potassium strontium cobalt oxide (KSrCoO3) (space group Cmce) by r2SCAN meta-GGA -> magnetic moment 0.00 μB per atom
Hg-Li compound Hg3Li (space group P63/mmc), using the Hg3Ga cell parameters by DFT (PBE) -> ⟨d_NN⟩ 3.160 Å, average Li-site bond length (12 nearest neighbors) 3.270 Å
Mn2SeTe (space group R-3m), shear strain of +1.2% between the [11-20] and [1-100] directions by DFT (PBEsol) -> ⟨d_NN⟩ 2.675 Å, shortest Se–neighbor distance in the first coordination shell 2.623 Å, maximum first-shell bond length around selenium 2.642 Å
hafnium titanium oxide (HfTi3O8) (space group C222), uniaxially strained by +2.25% along [100] by HSE06 hybrid DFT -> computed min. direct gap 3.696 eV
Li3La (space group P4/mmm) by DFT (PBE) -> ΔH_f 0.27 eV atom⁻¹
strontium zirconium tin oxide (Sr2ZrSnO6) (space group Amm2) by rev-vdW-DF2 (remark: doubtful: it includes the strain energy of another functional's geometry) -> ΔH_f -2.96 eV atom⁻¹
h-MgO by GW (G0W0@PBE) -> computed min. direct gap 5.626 eV; vs lab value: MgO (Fm-3m): band gap = 7.77 eV
P2TaNbO8 (space group Pm) by DFT (PBEsol) -> average P-site bond length (7 nearest neighbors) 2.379 Å
niobium tantalum oxide (NbTa2O6) (space group P-3m1), -2.4% isotropic strain within the (0001) plane by revPBE -> mean density of states in a window of roughly ±0.2 eV centred on E_F 1.011 states/eV per atom
strontium titanium zirconium oxide (SrTi2ZrO6) (space group P4/mmm), at a pressure of 12 GPa by DFT (PBE) -> change in cell volume -5.782 %
scandium oxide (Sc2O3) (space group P6/mmm) by DFT (PBE) -> average volume per atom 15.0 Å3/atom; vs lab value: Sc2O3 (Ia-3): volume = 11.80 Å³/atom (diffraction)
Ag5FBr4 (space group I4/mmm) by DFT (PBE) -> electron effective mass m* 0.23 m_0